Simulation summary

A neutral vacancy on the tellurium sublattice (V_Te) (site 1 of 4) in a sheet of BiSb₃Se₂Te₄ (20-atom simulation cell) was studied in HSE06@PBE, where its calculated widest gap near the Fermi level equals 0.655 eV and its calculated gap between filled and empty levels equals 0.655 eV.
Within PBEsol0, Al2CTe (R3m) is found to have a calculated widest gap near the Fermi level of 1.112 eV and a calculated gap between filled and empty levels of 1.112 eV.
Experimentally, Ta2O5 (phase not stated) has a band gap of 4.0 eV (n-type). Within HSE06@PBE, a neutral vacancy on the oxygen sublattice (V_O) (site 3 of 3) in Ta₂O₅ (Cmmm) (28-atom simulation cell) is found to have a calculated widest gap near the Fermi level of 2.005 eV and a calculated gap between filled and empty levels of 1.949 eV.
Within DFT-PBE, ordered Ta₁.₅Nb₀.₅O₅ (Pmm2) is found to have a calculated widest gap near the Fermi level of 1.792 eV and a calculated gap between filled and empty levels of 1.792 eV.
Within DFT-r2SCAN, Al₄GaInSb₆ (P3m1) (remark: doubtful) is found to have a calculated widest gap near the Fermi level of 0.477 eV.
In the lab, SnS (Pnma) shows a band gap of 1.11 eV (orthorhombic, single crystal, 77 K, indirect, optical absorption). alpha-SnS was studied in DFT-PBE, where its calculated widest gap near the Fermi level equals 0.771 eV and its calculated gap between filled and empty levels equals 0.771 eV.
In4GaAlP6 (Pm) was studied in DFT-PBE, where its calculated widest gap near the Fermi level equals 0.801 eV and its calculated gap between filled and empty levels equals 0.801 eV.
inverse spinel SnCd₂O₄ (Imma) was studied in r²SCAN0, where its calculated widest gap near the Fermi level equals 2.744 eV and its calculated gap between filled and empty levels equals 2.744 eV.
A neutral vacancy on the sulfur sublattice (V_S) (site 2 of 3) in a sheet of WSSe (27-atom simulation cell) was studied in PW91, where its calculated widest gap near the Fermi level equals 1.186 eV and its calculated gap between filled and empty levels equals 1.186 eV.
When undoped TaCu3S4 (P-43m) is measured, the band gap is 2.75 eV (powder, optical measurement). A chlorine-on-sulfur substitution (Cl_S) in sulvanite-type TaCu₃S₄ (P4̄3m) (12.5% Cl doping) was studied in DFT-HSE06 (remark: doubtful: a missing or small moment may come from starting with too little spin, or none), where its calculated widest gap near the Fermi level equals 2.133 eV, its calculated gap between filled and empty levels equals 0.000 eV, its net spin moment of the cell equals 0.000 μB and its largest spin moment on one atom equals 0.000 μB.
As measured, undoped PbSe (cubic, Fm-3m) has a band gap of 0.28 eV (direct). Within AM05, a bismuth-on-lead substitution (Bi_Pb) in clausthalite (PbSe) (on 1 of 16 sublattice sites) is found to have a calculated widest gap near the Fermi level of 0.277 eV and a calculated gap between filled and empty levels of 0.000 eV.
Neutral antisite chlorine on the iodine sublattice (Cl_I) in ordered Cs₀.₅Rb₀.₅Cl₀.₅I₀.₅ (P4mm) (32-atom simulation cell) was studied in HSE06@PBE, where its calculated widest gap near the Fermi level equals 4.954 eV and its calculated gap between filled and empty levels equals 4.954 eV.
A mercury-on-yttrium substitution (Hg_Y) in AlYN₂ (R3̄m) (on 1 of 7 sublattice sites) was studied in DFT-PBEsol, where its calculated widest gap near the Fermi level equals 0.977 eV and its calculated gap between filled and empty levels equals 0.000 eV.
A neutral vacancy on the platinum sublattice (V_Pt) in Pt₃PdTi₄Ge₄ (P4̄3m) (24-atom simulation cell) was studied in vdW-DF-C09, where its calculated widest gap near the Fermi level equals 0.493 eV and its calculated gap between filled and empty levels equals 0.493 eV.
2H-AlCuO₂ was studied in DFT-HSE06, where its calculated widest gap near the Fermi level equals 3.521 eV and its calculated gap between filled and empty levels equals 3.521 eV.
Experiment gives BP (F-43m) a band gap of 2.0 eV (300 K). Within HSE06@PBE, BP (P-6m2) is found to have a calculated widest gap near the Fermi level of 1.060 eV and a calculated gap between filled and empty levels of 1.060 eV.